## C3ClN (P21/m)
r²SCAN+D3(BJ) results
calculated smallest direct gap: 4.027 eV

## Ir₄W (I4/m, #87)
GGA-PBEsol results
near-Fermi-level density of states (DOS, window half-width ≈ 0.2 eV): 0.823 states/eV per atom

## germanium carbide (P6₃/mmc, #194)
GW (G0W0 from HSE06) results
calculated band gap Eg: 1.1 eV

## Ti₃PO₂ (P-3m1, #164)
HSE06 results
volume per atom: 11 A^3/atom

## Ag₄Ni (Immm, #71)
r²SCAN+rVV10 results
volume per atom: 16 A^3/atom

## CoTa₈ (I4/mmm, #139), biaxially strained by -3% in the (001) plane
HSE06 results
calculated band gap Eg: 0.0 eV

## Ti₂ZrCr₂CP₄ (Imm2, #44)
PET-OMat-S (machine-learned potential) results
lowest optical phonon frequency at Γ (imaginary shown as negative): -79.75 cm^-1

## InRu₄Nb₃ (R-3m, #166)
GGA-PBEsol results
near-Fermi-level density of states (DOS, window half-width ≈ 0.2 eV): 1.009 states/eV per atom
Hill shear modulus: 37.57 GPa
VRH-averaged elastic modulus E: 107.0 GPa
stiffness matrix element C11: 337.3 GPa
stiffness matrix element C12: 195.0 GPa
stiffness matrix element C13: 171.1 GPa

## Hf₅C₄O (Immm, #71)
GGA-PBEsol results
bulk elastic modulus: 242 GPa

## FeSbO4 (I41md), -1.2% biaxial strain in the (001) plane
HSE06 results
out-of-plane strain normal to (001): 0.865 %

## Si4AsN3O2 (P1), P1 order with 46% unlike pairs
r²SCAN results
calculated band gap Eg: 3.8 eV

## Zn₅MgSe₆ (P3m1, #156)
GGA-PBEsol results
ΘD (elastic): 263.6 K

## CoI3 (C2/m), +1.6% uniaxial strain along [010]
GLLB-SC results
remark: doubtful
conduction-band effective mass: 1.14 m_0

## Al₂In₂P₃Sb (R3m, #160)
r²SCAN results
remark: doubtful: the gap is so narrow that the bands may be crossed or inverted
calculated band gap Eg: 0.1 eV

## monoclinic copper germanium sulfide, biaxially strained by -3% in the (100) plane
B3LYP results
calculated band gap Eg: 1.9 eV
lab value: unstrained Cu2GeS3 (Cc): band gap = 1.59 eV (exciton photoluminescence)

## Bi₁₀Te₃ (R-3m, #166)
r²SCAN+D3(BJ) results
calculated band gap Eg: 0.0 eV

## cesium sodium indium chloride (Fm-3m, #225)
r²SCAN results
remark: doubtful
hole eff. mass (directional harmonic avg.): 1.708 m_0

## Cd2MnPN4 (Fmm2)
MACE-MPA-0 (machine-learned potential) results
Hill shear modulus: 44.95 GPa
VRH-averaged elastic modulus E: 122.8 GPa
largest normal-mode wavenumber at the simulation cell's Brillouin-zone center: 762.8 cm^-1
isotropic Poisson ratio (VRH): 0.367
speed of sound (longitudinal, polycrystalline): 6.006 km/s
shear sound speed (polycrystalline): 2.756 km/s

## WVS₄ (C2/m, #12)
HSE06+D3(BJ) results
near-Fermi-level density of states (DOS, window half-width ≈ 0.4 eV): 0.290 states/eV per atom

## carbon dioxide (P4₂/mnm, #136), P = 1.5 GPa
MGGAC results
remark: doubtful
hole eff. mass (directional harmonic avg.): 2.742 m_0

## Co2Cu5Al (R-3m)
PBEsol+DMFT results
maximum dynamically screened moment of a d shell in the paramagnetic state: 0.948 μB
largest instantaneous d-electron local moment: 1.639 μB
ratio of the quasiparticle effective mass to the band mass: 2.530

## PbHgSe2 (C2/m)
r²SCAN-L results
near-Fermi-level density of states (DOS, window half-width ≈ 0.2 eV): 0.132 states/eV per atom

## GaNbZrC (P3m1, #156)
r²SCAN+rVV10 results
enthalpy of formation: -0.8 eV/atom

## Ga2Al2AsSb3 (Fmm2), Amm2 order
HSE06 results
E − E(Pmm2 ordering): -2.948 meV per atom

## AlIn₄P₃Sb₂ (I-4m2, #119)
WC results
remark: doubtful: it includes the strain energy of another functional's geometry
enthalpy of formation: -0.1 eV/atom

## Ca5Au4Cd (P4/mmm)
SevenNet-0 (machine-learned potential) results
bulk elastic modulus: 43 GPa

## Ir₄Ni₃ (I4/mmm, #139)
GGA-PBEsol results
remark: doubtful
enthalpy of formation: 0.0 eV/atom

## Al₅Ga₃N₈ (Pm, #6), ordering with Pm symmetry, 50% of pairs unlike
GGA-PBEsol results
enthalpy of formation: -1.2 eV/atom

## cesium tribromide (R-3m, #166)
r²SCAN results
hole eff. mass (directional harmonic avg.): 1.911 m_0

## CrAg₂O₂ (P-3m1, #164), parallel spins
GGA-PBEsol results
volume per atom: 13 A^3/atom

## Al₅P₃As₂ (C2, #5)
PET-MAD-S 1.6 (machine-learned potential) results
enthalpy of formation: -0.7 eV/atom

## CaTiGe2O7 (C2)
rigid-ion Morse (force field) results
volume per atom: 13 A^3/atom